Simulation summary

## L12 Pt3Pb
BEEF-vdW results
ΔEf: -0.1 eV atom⁻¹

## NbTi3 (space group No. 139)
PET-OMAD-S (machine-learned potential) results
remark: doubtful: it relaxed to a cell whose proportions differ from the given one's by over 8%
cell volume per atom: 17 Å^3/atom

## GaAl2N3 (space group I-4m2), +2.4% uniaxial strain along [100]
GLLB-SC results
computed lowest direct band-gap energy E_dir: 4.895 eV
measured: GaAl2N3 (alloy, P63mc): band gap 4.87 eV (film, optical transmittance and reflectance)

## FePb3SeTe3 (space group R3m)
PBEsol results
remark: not the ground state
ΔEf: -0.2 eV atom⁻¹

## BiSbS2Br2 (space group No. 2)
HSE06+D3(BJ) results
cell volume per atom: 26 Å^3/atom

## Na2InGaSe4 (space group No. 82), P = 1 GPa
HSE06 results
cell volume per atom: 28 Å^3/atom

## W3Ni2 (space group No. 12)
PBEsol results
cell volume per atom: 14 Å^3/atom

## hcp Ir (space group No. 194)
HSE06 results
remark: doubtful
avg. Fermi velocity vF: 7.158 10⁵ m/s

## SrPtAgGe2 (space group No. 119)
HSE06 results
remark: without LO-TO splitting
highest phonon wavenumber at q = 0 (without LO–TO splitting): 208 cm^-1

## Mo2Ru (space group P4/mmm)
HSE12 results
computed bandgap: 0.0 eV

## scheelite-type CaMoO4 (space group I41/a), +1% biaxial strain in the (110) plane
r2SCAN results
c-axis length: 11.50 Å
ρ_calc: 4.221 g/cc
nearest-neighbor distance averaged over all atoms: 1.889 Å
minimum first-shell distance around Mo: 1.775 Å
longest Mo–neighbour distance in the first coordination sphere: 1.780 Å
lattice strain perpendicular to the (110) planes: -0.752 %
measured: unstrained CaMoO4 (powellite (scheelite type), I41/a): density 4.256 g/cm³ (298 K, X-ray density, X-ray diffraction); unstrained CaMoO4 (scheelite type, I41/a): a = 5.223, c = 11.43 Å

## Sc2PdAu (space group No. 123)
r2SCAN results
bulk resistivity at room temperature: 24 uOhm cm

## ZrSe2 (space group R-3m), on the lattice of ZrS2
EV93 results
N(E) within ~0.2 eV of EF: 0.080 states/eV per atom

## RbNa2CuS2 (space group No. 139)
DD-r2SCANH results
computed lowest direct band-gap energy E_dir: 4.819 eV

## WAl (space group No. 2)
HSE06 results
N(E) within ~0.4 eV of EF: 0.376 states/eV per atom

## Ti2NbAl9 (space group No. 69)
PBEsol results
N(E) within ~0.4 eV of EF: 0.360 states/eV per atom
modulus of rigidity (Hill average): 99.70 GPa
Hill-averaged Young's modulus: 233.8 GPa
highest Γ-point phonon frequency of the simulation cell: 378.1 cm^-1
energy of mixing ΔE_mix (reference states: TiAl3 and NbAl3, both in space group I4/mmm): -0.967 meV atom⁻¹
Poisson's ratio (Hill): 0.172

## CuCN (space group No. 160)
rVV10 results
lowest zone-center optical phonon frequency (negative if imaginary): 184.4 cm^-1

## LaPdNiZn (space group No. 160)
PBEsol results
cell volume per atom: 19 Å^3/atom

## Hg3ZnSeTe3 (space group Pmm2)
PBEsol results
remark: without LO-TO splitting
highest phonon wavenumber at q = 0 (without LO–TO splitting): 181 cm^-1

## CdLa3O (space group Pm-3m), +1% uniaxial strain along [110]
PET-MAD-S 1.6 (machine-learned potential) results
lowest zone-center optical phonon frequency (negative if imaginary): 58.15 cm^-1

## Ru2AlSn (space group No. 123)
r2SCAN results
N(E) within ~0.4 eV of EF: 0.452 states/eV per atom
modulus of rigidity (Hill average): 117.3 GPa
Hill-averaged Young's modulus: 298.0 GPa
highest Γ-point phonon frequency of the simulation cell: 285.7 cm^-1
energy of mixing ΔE_mix (reference states: RuAl and RuSn, both in space group Pm-3m): -5.134 meV atom⁻¹
Poisson's ratio (Hill): 0.270

## KICl2 (space group No. 166)
HSE06 results
average electron effective mass: 0.89 m0

## Pb2Mn2S3Te (space group Pm)
r2SCAN+rVV10 results
remark: not the ground state
ΔEf: -0.7 eV atom⁻¹

## Mg2CdSc6In3 (space group No. 12), -1.2% equibiaxial strain in (100)
HISS results
computed bandgap: 0.0 eV